Simulation summary

- A15 Ta3Au: PET-MAD-S 1.6 (machine-learned potential) volume 18 Å³ per atom [measured: volume = 17.78 Å³/atom (diffraction)]
- ZrTiC2 (P4/mmm): PBE volume 12 Å³ per atom
- Hf3TiN4 (Pm-3m): PBEsol volume 11 Å³ per atom
- BaAl2Si2 (I4/mmm): LDA volume 21 Å³ per atom [measured: BaAl2Si2 (Pnma): volume = 23.17 Å³/atom (90 K, diffraction)]
- CsAu (Pm-3m), uniaxial [001] strain of -2.4%: PBEsol volume 36 Å³ per atom [measured: unstrained CsAu (Pm-3m): volume = 38.60 Å³/atom (293 K, diffraction)]
- rock-salt SrS, +0.75% isotropic strain within the (001) plane: r²SCAN volume 28 Å³ per atom [measured: unstrained SrS (Fm-3m): volume = 27.27 Å³/atom (diffraction)]
- GaBP2 (P-4m2): PET-OMAD-S (machine-learned potential) volume 15 Å³ per atom
- GaAlP2 (P3m1), +2% biaxial strain in the (0001) plane: PBEsol volume 21 Å³ per atom